DFT results

When Cu4SmLaMg2 [P-6m2, no. 187] (uniaxially strained by -0.5% along [0001]) is calculated with GGA-PBEsol (remark: doubtful), the electronic density of states near the Fermi level (within about 0.2 eV) is 1.690 states/eV per atom.
When NiAg3O6 [Cmmm] (on the lattice of NiCu3O6) is calculated with PBEsol+DMFT, the largest paramagnetic-state d-shell local moment at long times is 1.265 μB and the largest instantaneous d-shell moment m_inst is 1.573 μB.
When PtPdTa6 [Pm-3, no. 200] (uniaxially strained by +0.8% along [111]) is calculated with SevenNet-0 (machine-learned potential), the cell volume per atom is 17.6 Å^3/atom.
We ran r²SCAN on Bi2SnHg [P4_2/mmc, no. 131] and found that its theoretical E_g is 0.00 eV.
We ran r²SCAN on SnFe10Ge [C2/m, no. 12] (cell parameters taken from Fe10SnPb) and found that its net spin moment is 2.24 Bohr magnetons per atom.
We ran PET-OMat-S (machine-learned potential) on Ge3Sn4 [P-3m1] and found that its cell volume per atom is 25.8 Å^3/atom.
We ran r²SCAN+rVV10 on rutile SnO2 [P4_2/mnm, no. 136] (uniaxially strained by +0.8% along [110]) and found that its cell volume per atom is 12.1 Å^3/atom. In experiments on unstrained SnO2 (P42/mnm), the volume is 11.92 Å³/atom (diffraction).
We ran GGA-PBEsol on Zn3Sn3Se5Te [P3m1, no. 156] (remark: doubtful: the gap is so narrow that the bands may be crossed or inverted) and found that its theoretical lowest direct band-gap energy E_dir is 0.763 eV.
We ran r²SCAN on InPd2Zr [P4/mmm, no. 123] and found that its Debye temperature from elastic constants is 237.4 K. Experimentally, InPd2Zr (Heusler, Fm-3m) has a Debye temperature of 236 K (ceramic, calorimetric, specific heat).
When Au4Ti [I4/m, no. 87] (uniaxially strained by +1% along [100]) is calculated with HISS, the theoretical E_g is 0.00 eV.
We ran r²SCAN on CoTa2B2 [Immm, no. 71] (cell parameters taken from Mo2CoB2) and found that its electronic density of states near the Fermi level (within about 0.2 eV) is 0.485 states/eV per atom.
We ran r²SCAN+SOC on C4H12I4N2 [P-1, no. 2] (at 4 gigapascals) and found that its theoretical lowest direct band-gap energy E_dir is 1.724 eV.
We ran PET-OMat-S (machine-learned potential) on TiAgBaNaS4 [I-4, no. 82] and found that its single-crystal elastic constant C11 is 52.91 GPa, its single-crystal elastic constant C12 is 48.04 GPa, its single-crystal elastic constant C13 is 27.81 GPa, its single-crystal elastic constant C33 is 49.87 GPa and its single-crystal elastic constant C44 is 10.86 GPa.
We ran PET-OMat-S (machine-learned potential) on TiHfSiGe [P2_1/m, no. 11] and found that its heat of formation is -0.70 eV per atom.
When VAlCl4I2 [C2/m, no. 12] is calculated with HSE (remark: doubtful: it includes the strain energy of another functional's geometry), the heat of formation is -1.37 eV per atom.
We ran rSCAN on Mn2RuGaN [P4/mmm] and found that its net spin moment is 0.89 Bohr magnetons per atom.
When PbAgOBr [P4/nmm, no. 129] (at 2 gigapascals) is calculated with r²SCAN+rVV10, the relative change in volume ΔV/V_0 is -8.559 %.
We ran GGA-PBEsol on C14 Cr2Ti (at 6 gigapascals) and found that its cell volume per atom is 12.6 Å^3/atom. As measured, Cr2Ti (P63/mmc) at ambient pressure has a volume of 14.05 Å³/atom (diffraction).
When BaFCl [P4/nmm, no. 129] is calculated with WC, the conduction-band effective mass is 0.54 mₑ.
We ran LDA on FeMn5 [Cmmm, no. 65] and found that its electronic density of states near the Fermi level (within about 0.2 eV) is 1.806 states/eV per atom, its spin polarization near the Fermi level is -10.98 % and its maximum site-projected spin moment is 3.396 μB.
When Ca2AgBiS4 [P2/m] is calculated with r²SCAN, the bulk modulus is 65 GPa.
When Mo3Se4Te2 [P3m1, no. 156] (at 2 gigapascals) is calculated with CHGNet 0.3.0+D3(BJ) (machine-learned potential), the cell volume per atom is 20.8 Å^3/atom.
We ran HSE on CrKF6 [R-3, no. 148] (120-degree spiral spin configuration) and found that its net spin moment is 0.00 Bohr magnetons per atom.
We ran GW (G0W0 from r²SCAN) on NbAlO4 [P2_12_12, no. 18] (+1% biaxial strain parallel to (100)) and found that its theoretical E_g is 3.84 eV.